{"compound": "CdLuB", "space_group": "P-3m1", "method": "r2SCAN", "compression modulus [GPa]": 87}
{"compound": "rock-salt SrS", "space_group": "Fm-3m", "method": "r²SCAN+rVV10", "compression modulus [GPa]": 54, "lab value": "bulk modulus = 58 GPa (powder)"}
{"compound": "Ni6Fe3Se4S4", "space_group": "R3m", "method": "PBE", "compression modulus [GPa]": 113}
{"compound": "Sc2GeF8", "space_group": "Cc", "method": "r²SCAN+rVV10", "compression modulus [GPa]": 31}
{"compound": "PtPdSe2", "space_group": "Pmmm", "method": "r2SCAN", "compression modulus [GPa]": 101}
{"compound": "Ga4Ir4Ca", "space_group": "I4/mmm", "method": "r2SCAN", "compression modulus [GPa]": 176}
{"compound": "Ag3CsO4", "space_group": "P4/mmm", "method": "r2SCAN", "compression modulus [GPa]": 41}
{"compound": "ZnIr6MoW2", "space_group": "Pm", "system": "nonmagnetic calculation", "method": "r2SCAN", "compression modulus [GPa]": 325}